Computed values

crystal; symmetry; method; result; expt.
CoO2H; P63/mmc; GGA-PBE; average volume per atom 7.8 Å³/atom; volume = 7.77 Å³/atom (diffraction)
ScVN2; R-3m; r²SCAN; "largest local moment 1.18 Bohr magnetons; saturation magnetisation μ_0M_s 0.00 T; energy of the lowest non-ferromagnetic order relative to the ferromagnetic state -111 meV per magnetic atom"; -